r²SCAN+rVV10 run on orthorhombic platinum hydride Pt2H (Cmm2, No. 35) finished: volume = 11.7 Å^3/atom
PBE run on CsIn3Te5 (Cm) finished: volume = 42.1 Å^3/atom
r²SCAN+rVV10 run on orthorhombic lutetium copper cadmium selenide LuCuCd2Se4 (Pnma, No. 62) finished: volume = 25.2 Å^3/atom
r²SCAN+rVV10 run on tetragonal potassium palladium chloride K2PdCl4 (P4/mmm, No. 123) finished: volume = 28.1 Å^3/atom [experiment: volume = 28.77 Å³/atom (diffraction)]
r2SCAN run on rhombohedral Th2GeWN6 (R3, No. 146) finished: volume = 12.2 Å^3/atom
r2SCAN run on cubic Ti3Os intermetallic (Pm-3n, No. 223) finished: volume = 15.6 Å^3/atom
PBEsol run on hexagonal sodium tin fluoride NaSnF3 (P63mc, No. 186) finished: volume = 18.2 Å^3/atom
r2SCAN run on orthorhombic HfZnGaAl intermetallic (Pmmm, No. 47) finished: volume = 16.2 Å^3/atom